First-principles data

DFT-PBEsol gives Ge₃Si₁₁ (space group Imm2, No. 44) (-1.5% uniaxial strain along [100]) a mean atomic volume of 20.4 Å³/atom.
DFT-PBE gives ordered Cd₀.₅Zn₀.₅O (space group Cm, No. 8) (+1.5% biaxial strain in the (001) plane) a mean atomic volume of 14.8 Å³/atom.
SevenNet-l3i5+D3(BJ) (machine-learned potential) predicts that BiTaO₄ (space group Cmc2₁, No. 36) has a mean atomic volume of 13.9 Å³/atom. In experiments on BiTaO4 (Pnna), the volume is 13.72 Å³/atom (diffraction).
DFT-PBE gives CoNiAl₂ (space group P2/m, No. 10) a mean atomic volume of 11.9 Å³/atom.
PET-OMAD-S (machine-learned potential) gives Si₄C₃Ge (space group P4̄m2, No. 115) a mean atomic volume of 12.4 Å³/atom.
DFT-r2SCAN gives Hf₈C₃N₃ (space group C2/m, No. 12) a mean atomic volume of 13.6 Å³/atom.
DFT-PBE predicts that ZrGeSiO6 (space group P2) has a mean atomic volume of 18.6 Å³/atom.
CHGNet 0.3.0 (machine-learned potential) predicts that ordered Ge₀.₅₆₂₅Si₀.₄₃₇₅ (space group Pm, No. 6) (-1.2% biaxial strain in the (100) plane) has a mean atomic volume of 22.2 Å³/atom.
DFT-PBEsol gives Cs2CuNbSe4 (space group Fddd) (at 0.5 GPa) a mean atomic volume of 31.6 Å³/atom. As measured, Cs2CuNbSe4 (Fddd) at ambient pressure has a volume of 33.39 Å³/atom (293 K, diffraction).
SevenNet-0 (machine-learned potential) predicts that ordered Y₂Hf₀.₅Zr₀.₅O₅ (space group Amm2, No. 38) has a mean atomic volume of 16.0 Å³/atom.
DFT-PBEsol predicts that ordered Ga₀.₇₅Al₀.₂₅P₀.₅As₀.₅ (space group Fmm2, No. 42) has a mean atomic volume of 21.8 Å³/atom.
DFT-PBEsol gives InGaZnO₄ (space group R3m, No. 160) (+2% uniaxial strain along [11-20]) a mean atomic volume of 11.8 Å³/atom.
PET-MAD-S 1.6 (machine-learned potential) gives Sr4HgCdGe2 (space group R-3m) a mean atomic volume of 30.1 Å³/atom.
r2SCAN+D3(BJ) gives WSeTe (space group P6̄m2, No. 187) (+1.5% biaxial strain in the (0001) plane) a mean atomic volume of 23.4 Å³/atom.
DFT-r2SCAN gives Ni₄CuIn₅ (space group P4/m, No. 83) a mean atomic volume of 15.4 Å³/atom.
DFT-PBE gives Sr₂ZrRuO₆ (space group P4/mmm, No. 123) (at 8 GPa) a mean atomic volume of 12.9 Å³/atom.